Zn$_{3}$PbSe$_{3}$Te in Pmm2, in the unit cell of PbCd$_{3}$Se$_{3}$Te
functional: HSE
calculated smallest direct gap: 2.130 eV

XeCl$_{4}$ in I4/m, pressurized to 4 GPa
functional: RS-DDH+SOC
calculated smallest direct gap: 4.077 eV

Ca$_{2}$KCsAs$_{2}$ in P4mm
functional: DD-RSH-CAM
calculated smallest direct gap: 2.562 eV
median energy of the optical transitions: 4.853 eV

NiPt$_{2}$Ti$_{3}$Si$_{3}$ in P3m1, uniaxially strained by +2% along [11$\bar{2}$0]
functional: B3PW91
calculated smallest direct gap: 2.220 eV

NbCuO$_{3}$ in R$\bar{3}$
functional: GW (G₀W₀@HSE06)
calculated smallest direct gap: 2.271 eV
median energy of the optical transitions: 3.907 eV
lab value: NbCuO3 (C2/m): smallest direct gap = 2.09 eV (powder, diffuse reflectance)

Mn$_{2}$CaCs$_{2}$Te$_{4}$ in C2/m, (010) in-plane biaxial strain of +0.8%
functional: HSE
calculated smallest direct gap: 2.898 eV
largest spin moment on one atom: 4.438 μB

CsK2Ag3C6 in C2/m, on the lattice of RbK2Ag3C6
functional: GW (G₀W₀@HSE06)
calculated smallest direct gap: 4.845 eV

GaNa$_{4}$Cl$_{5}$ in C2/m, (001) in-plane biaxial strain of +2%
functional: HSE
calculated smallest direct gap: 4.928 eV
energy relative to the unstrained cell: 2.114 meV/atom
mean in-plane stress, positive in tension: 0.839 GPa

Ge$_{2}$Sb$_{4}$SeTe$_{7}$ in Pm, applied [010]–[001] shear of +2.25%
functional: HSE
calculated smallest direct gap: 0.388 eV

B4BiAsSb2 in Amm2, -1.6% biaxial strain in the (001) plane
functional: B3PW91
calculated smallest direct gap: 1.692 eV
median energy of the optical transitions: 6.050 eV

Pb$_{3}$STe$_{2}$ in Immm, (010) in-plane biaxial strain of +1.5%
functional: GGA-PBEsol
calculated smallest direct gap: 0.388 eV

LaClAt$_{2}$ in R3m
functional: M11
calculated smallest direct gap: 7.580 eV

ZnCdMg$_{2}$S$_{4}$ in P3m1, (0001) in-plane biaxial strain of +1.2%
functional: GW (G₀W₀@r2SCAN)
calculated smallest direct gap: 3.338 eV

Ti$_{3}$ZrSe$_{12}$ in Cm, uniaxially strained by -1% along [100]
functional: HSE06+D3
calculated smallest direct gap: 0.934 eV
energy relative to the unstrained cell: 0.863 meV/atom
uniaxial stress, positive in tension: -1.077 GPa

Ba4Zr3S10 in I4/mmm
functional: HSE
calculated smallest direct gap: 1.569 eV

HgBe$_{3}$S$_{4}$ in P$\bar{4}$3m
functional: PBE0
calculated smallest direct gap: 4.110 eV
shear modulus (Hill average): 43.07 GPa
Young's modulus (Hill average): 110.9 GPa
elastic constant C11: 130.9 GPa
elastic constant C12: 64.88 GPa
elastic constant C44: 51.48 GPa